formula; space group; system; functional; remark; highest zone-center phonon frequency [cm⁻¹]; measured
cubic CdRh₂Sn; No. 225; -; DFT (PBEsol); without LO-TO splitting; 184; -
SrZnF4; I41/a; -; r2SCAN meta-GGA; without LO-TO splitting; 478; -
rhombohedral Pt₂Au₃; No. 166; (0001) biaxial strain, ε∥ = +2%, ε⊥ = 0; DFT (PBEsol); without LO-TO splitting; 156; -
cubic WRu₂Zn; No. 225; under an applied pressure of 10 GPa; vdW-DF-cx; without LO-TO splitting; 262; -
InAl4Sb5; I-4m2; -; r2SCAN meta-GGA; without LO-TO splitting; 335; -
tetragonal Mg₂CdZn₂S₅; No. 119; -; DFT (PBEsol); without LO-TO splitting; 389; -
monoclinic Cs₂Ag₃H₅; No. 12; -; r2SCAN meta-GGA; without LO-TO splitting; 1411; -
MoP; P-6m2; -; PET-MAD-S 1.6 (machine-learned potential); without LO-TO splitting; 371; highest zone-centre phonon = 409 cm⁻¹ (single crystal, Raman at room temperature)
orthorhombic Ti₃NiPd₂Ge₃; No. 38; -; DFT (PBEsol); without LO-TO splitting; 286; -
tetragonal RuPt; No. 123; lattice fixed to that of CoPt; MACE-MPA-0 (machine-learned potential); without LO-TO splitting; 241; -
monoclinic Rb₂AgTlI₄; No. 10; lattice fixed to that of Rb₂KTlI₄; DFT (PBEsol); without LO-TO splitting; 133; -
cubic RbRaF₆; No. 200; -; r2SCAN meta-GGA; without LO-TO splitting; 315; -
monoclinic Cu₂InGaO₄; No. 12; -; PET-OMAD-S (machine-learned potential); without LO-TO splitting; 672; -
orthorhombic InAl₃N₄; No. 38; biaxial ε∥ = -1.5%, (001) plane; DFT (PBEsol); without LO-TO splitting; 752; -
orthorhombic Ti₂MoSi; No. 40; -; DFT (PBEsol); without LO-TO splitting; 338; -
tetragonal Au₂GaBS₄; No. 82; -; r2SCAN meta-GGA; without LO-TO splitting; 587; -